Simulation summary

Crystal	Space group	System	experiment	Functional	Remark	Result
orthorhombic Ti2Cl3Br3	Amm2	-	-	rev-vdW-DF2	-	mean atomic volume 25.9 Å3/atom
hexagonal WMoS2Se2	P-6m2	-	-	GFN1-xTB (tight binding)	doubtful: it relaxed to a cell whose proportions differ from the given one's by over 8%	mean atomic volume 18.2 Å3/atom
Al2SiO5	Pnnm	-	volume 10.71 Å³/atom (295 K, diffraction)	DFT (PBEsol)	-	mean atomic volume 10.8 Å3/atom
triclinic SrCaSnGeSe4	P-1	-	-	DFT (PBEsol)	doubtful: it relaxed to a cell whose proportions differ from the given one's by over 8%	mean atomic volume 26.4 Å3/atom
Ni3Cd	I4/mmm	spins alternating (100) planes	-	BEEF-vdW	doubtful: it includes the strain energy of another functional's geometry	E − E(FM start) 4.12 meV per Ni atom
TlMnF3	Pm-3m	+2% uniaxial strain along [001]	-	MACE-MPA-0 (machine-learned potential)	-	mean atomic volume 16.3 Å3/atom
monoclinic N	C2/m	2 GPa	-	HSE06+D3	-	electron band mass 1.61 m_0
tetragonal CSe2	P42/mnm	pressure: 2 GPa, input structure: P42/mnm	-	DFT-LDA	-	computed E_gap 1.27 eV
monoclinic Ta2Nb7	C2/m	-	-	PET-OMAD-S (machine-learned potential)	-	shear modulus (VRH average) 21.91 GPa; E_Hill 62.75 GPa; polycrystalline Poisson's ratio ν (Hill average) 0.432; longitudinal sound speed in the polycrystalline material 4.145 km s⁻¹; aggregate shear-wave velocity V_S 1.436 km s⁻¹; Debye temperature Θ_D from the average sound velocity 186.9 K
Y5AsSe4	Immm	-	-	hybrid DFT (HSE06)	-	enthalpy of formation -1.98 eV/atom
hexagonal Mg2AgAl	P63/mmc	constrained to the Mg2CuAl lattice	-	TPSS	-	density of states N(E) averaged over approximately E_F ± 0.2 eV 0.284 states/eV per atom
monoclinic CoAsS	P2/m	-	CoAsS (cobaltite, Pca21): density 6.1 g/cm³ (298 K)	DFT (r2SCAN)	-	D_calc 6.167 g/cm^3; mean nearest-neighbor separation 2.259 Å; a 4.778 Å; b-axis lattice constant 3.344 Å; lattice constant c 5.607 Å; interaxial angle β in the conventional cell 94.21 °
rhombohedral C3H12AlN	R3m	2 GPa	-	rVV10	doubtful	direction-averaged hole mass m_h (harmonic mean) 2.414 m_0
tetragonal MgCd8	I4/mmm	-	-	DFT (r2SCAN)	-	mean atomic volume 21.5 Å3/atom
cubic Rh7Co	Fm-3m	-	-	hybrid DFT (HSE06)	not the ground state	enthalpy of formation -0.10 eV/atom
orthorhombic K3NbSe2Te2	Fmm2	-	-	hybrid DFT (HSE06)	-	computed minimum vertical band gap 1.999 eV; direction-averaged hole mass m_h (harmonic mean) 0.765 m_0
rhombohedral Hf3TiFe8	R3m	biaxially strained by -1.5% in the (10-10) plane	-	DFT (r2SCAN)	doubtful	mean atomic volume 13.9 Å3/atom
orthorhombic NbNiSi	Imma	-	-	PBEsol+DMFT	-	maximum long-time d-shell magnetic moment in the paramagnetic phase 0.085 μB; max. instantaneous d moment 1.722 μB; QP mass enhancement 1.229
monoclinic NaNiO2	-	biaxially strained by -0.75% in the (001) plane	NaNiO2 (C2/m): a = 5.319, b = 2.845, c = 5.583 Å (Rietveld refinement of powder X-ray and neutron diffraction, on the paper's own axes); unstrained NaNiO2 (monoclinic low-temperature form, C2/m): density 4.72 g/cm³	DFT (r2SCAN)	-	a 5.285 Å; b-axis lattice constant 2.807 Å; lattice constant c 5.552 Å; D_calc 4.893 g/cm^3; mean nearest-neighbor separation 1.996 Å; smallest first-neighbour distance of sodium 2.299 Å
rhombohedral HfSeI2	R3m	-	-	DFT-LDA	doubtful: it relaxed to a cell whose proportions differ from the given one's by over 8%	enthalpy of formation -0.75 eV/atom
orthorhombic CrBrI2	Amm2	-	-	DFT (r2SCAN)	not the ground state; doubtful: it includes the strain energy of another functional's geometry	enthalpy of formation -0.92 eV/atom
rhombohedral Mo2S3Se	R3m	-	-	DFT-LDA	doubtful: it includes the strain energy of another functional's geometry	enthalpy of formation -1.03 eV/atom
tetragonal Au4CuAg4	I-42m	-	-	DFT (r2SCAN)	-	mean atomic volume 18.1 Å3/atom
monoclinic Ti2NbSiGe5	C2	-	-	PBEsol+DMFT	-	maximum long-time d-shell magnetic moment in the paramagnetic phase 0.073 μB; max. instantaneous d moment 1.726 μB; QP mass enhancement 1.099